First-principles data

CoPt$_2$Ni$_3$Si$_6$ in No. 99, (001) in-plane biaxial strain of +1%, no out-of-plane cell relaxation
functional: PBEsol
density of electronic states g(E) within roughly 0.4 eV on either side of the Fermi level: 0.304 states/eV per atom
energy relative to the unstrained structure: 3.060 meV/atom
mean in-plane normal stress in the tension-positive convention: 3.968 GPa

NbW$_2$MoSe$_8$ in No. 44, 3 GPa
functional: LDA
remark: doubtful
density of electronic states g(E) within roughly 0.4 eV on either side of the Fermi level: 0.269 states/eV per atom

Mn$_4$Ni$_3$Pd in No. 229
functional: PBEsol
density of electronic states g(E) within roughly 0.4 eV on either side of the Fermi level: 0.802 states/eV per atom
highest spin moment of any atom: 3.271 Bohr magnetons

Ta$_9$Co$_2$S$_6$ in No. 189
functional: r2SCAN
density of electronic states g(E) within roughly 0.4 eV on either side of the Fermi level: 0.481 states/eV per atom

PVO$_4$ in No. 65
functional: rVV10
density of electronic states g(E) within roughly 0.4 eV on either side of the Fermi level: 0.312 states/eV per atom
highest spin moment of any atom: 1.361 Bohr magnetons
observed: PVO4 (Cmcm): ordered moment = 0.8 μB (for V, at 2 K, by neutron diffraction, on a powder)

HfMn$_6$Sn$_6$ in No. 191, opposite spins on successive (10$\bar{1}$1) layers
functional: PBEsol
density of electronic states g(E) within roughly 0.4 eV on either side of the Fermi level: 1.000 states/eV per atom
highest spin moment of any atom: 2.394 Bohr magnetons
energy relative to the FM-initialized state: 184.4 meV per Mn atom
observed: HfMn6Sn6 (P6/mmm): ordered moment = 2.18 μB (powder, for Mn, 2 K, neutron diffraction)

EuSi$_3$ in No. 123
functional: PBEsol
density of electronic states g(E) within roughly 0.4 eV on either side of the Fermi level: 0.667 states/eV per atom
highest spin moment of any atom: 6.412 Bohr magnetons

TiTa$_5$Ru$_6$ in No. 10, biaxially strained by -3% in the (010) plane
functional: SCAN
density of electronic states g(E) within roughly 0.4 eV on either side of the Fermi level: 0.544 states/eV per atom

Co2Si in Pnma, no spin
functional: r2SCAN+rVV10
density of electronic states g(E) within roughly 0.4 eV on either side of the Fermi level: 0.907 states/eV per atom

WMo2ReS8 in Pmm2, +0.75% uniaxial strain along [001]
functional: GFN1-xTB (tight binding)
remark: doubtful: it relaxed to a cell whose proportions differ from the given one's by over 8%
density of electronic states g(E) within roughly 0.4 eV on either side of the Fermi level: 0.217 states/eV per atom
energy relative to the unstrained structure: 0.309 meV/atom
uniaxial normal stress (compression negative): 0.838 GPa

ordered Ta$_{0.375}$Nb$_{0.625}$N in No. 44, under uniaxial strain of -1.2% in the [001] direction
functional: LAK
density of electronic states g(E) within roughly 0.4 eV on either side of the Fermi level: 0.151 states/eV per atom

MgCo$_6$Ge$_3$Si$_3$ in No. 187
functional: WC
density of electronic states g(E) within roughly 0.4 eV on either side of the Fermi level: 0.533 states/eV per atom

CaHfAl$_5$Sb$_5$ in No. 8, biaxially strained by +1% in the (010) plane
functional: PBE
density of electronic states g(E) within roughly 0.4 eV on either side of the Fermi level: 0.425 states/eV per atom

ScSe in No. 164, biaxially strained by -2% in the (0001) plane
functional: PBE+D3(BJ)
density of electronic states g(E) within roughly 0.4 eV on either side of the Fermi level: 0.457 states/eV per atom
energy relative to the unstrained structure: 7.002 meV/atom
mean in-plane normal stress in the tension-positive convention: -2.584 GPa

HgSe in P3121, on the lattice of HgS
functional: PBE
density of electronic states g(E) within roughly 0.4 eV on either side of the Fermi level: 0.344 states/eV per atom

ZrMo$_5$N$_6$ in No. 12
functional: PBE
density of electronic states g(E) within roughly 0.4 eV on either side of the Fermi level: 0.458 states/eV per atom

Hf$_2$Ru$_2$AsP in No. 174
functional: LDA
density of electronic states g(E) within roughly 0.4 eV on either side of the Fermi level: 0.475 states/eV per atom

Nb$_4$Co$_7$Cu in No. 10, under uniaxial strain of +0.5% in the [001] direction
functional: PBE
density of electronic states g(E) within roughly 0.4 eV on either side of the Fermi level: 1.528 states/eV per atom
energy relative to the unstrained structure: 0.240 meV/atom
uniaxial normal stress (compression negative): 1.133 GPa

Pd$_3$Co$_3$GeSi$_2$ in No. 174, opposite spins on successive (0001) layers
functional: PBE
density of electronic states g(E) within roughly 0.4 eV on either side of the Fermi level: 0.885 states/eV per atom
highest spin moment of any atom: 0.521 Bohr magnetons
total energy with respect to the ferromagnetically initialised solution: 20.88 meV per Co atom

Hf$_4$Zr$_2$C$_3$N$_3$ in No. 8, biaxially strained by +2.4% in the (010) plane
functional: vdW-DF-cx
density of electronic states g(E) within roughly 0.4 eV on either side of the Fermi level: 0.240 states/eV per atom

Ti$_8$C$_5$ in No. 166, (11$\bar{2}$0) in-plane biaxial strain of +1%, no out-of-plane cell relaxation
functional: PBEsol
density of electronic states g(E) within roughly 0.4 eV on either side of the Fermi level: 0.514 states/eV per atom
energy relative to the unstrained structure: 3.310 meV/atom
mean in-plane normal stress in the tension-positive convention: 4.193 GPa

ScB2N3 in P63/mmc
functional: r2SCAN+rVV10
density of electronic states g(E) within roughly 0.4 eV on either side of the Fermi level: 0.341 states/eV per atom

CuRu$_2$P$_2$I$_2$ in No. 216, under uniaxial strain of -0.5% in the [111] direction
functional: PBEsol
density of electronic states g(E) within roughly 0.4 eV on either side of the Fermi level: 0.441 states/eV per atom

MnPdPtNi$_9$ in No. 99
functional: r2SCAN
density of electronic states g(E) within roughly 0.4 eV on either side of the Fermi level: 0.932 states/eV per atom
electron spin polarization in an energy window around E$_F$: -63.94 %
highest spin moment of any atom: 3.659 Bohr magnetons

MoSnS$_2$Se$_2$ in No. 156, lattice parameters set to ZrSnS$_2$Se$_2$ values
functional: LDA
density of electronic states g(E) within roughly 0.4 eV on either side of the Fermi level: 0.682 states/eV per atom
highest spin moment of any atom: 0.001 Bohr magnetons

CuCo$_2$ in No. 187, lattice parameters set to RhCo$_2$ values
functional: PBE
density of electronic states g(E) within roughly 0.4 eV on either side of the Fermi level: 0.960 states/eV per atom
electron spin polarization in an energy window around E$_F$: -63.91 %
highest spin moment of any atom: 1.697 Bohr magnetons

Mo₂VReS₈ in Pmm2
functional: PBE+D3(BJ)
density of electronic states g(E) within roughly 0.4 eV on either side of the Fermi level: 0.404 states/eV per atom

C14 Laves phase NbFe2 in P63/mmc, spins ferromagnetic
functional: PBE
density of electronic states g(E) within roughly 0.4 eV on either side of the Fermi level: 1.365 states/eV per atom
electron spin polarization in an energy window around E$_F$: -5.49 %
highest spin moment of any atom: 1.399 Bohr magnetons

Ta$_3$WSi$_2$ in No. 5, shear strain of +2.4% between the [001] and [010] directions
functional: LDA
density of electronic states g(E) within roughly 0.4 eV on either side of the Fermi level: 0.636 states/eV per atom

1T'-MoTe$_2$, under uniaxial strain of -0.5% in the [010] direction
functional: r2SCAN+D3(BJ)
density of electronic states g(E) within roughly 0.4 eV on either side of the Fermi level: 0.300 states/eV per atom
energy relative to the unstrained structure: 0.131 meV/atom
uniaxial normal stress (compression negative): -0.376 GPa

Be$_{12}$Ta in No. 139
functional: PBE
density of electronic states g(E) within roughly 0.4 eV on either side of the Fermi level: 0.185 states/eV per atom

InB$_7$P$_8$ in No. 25, 1.5 GPa
functional: PBE+D3(BJ)
density of electronic states g(E) within roughly 0.4 eV on either side of the Fermi level: 0.091 states/eV per atom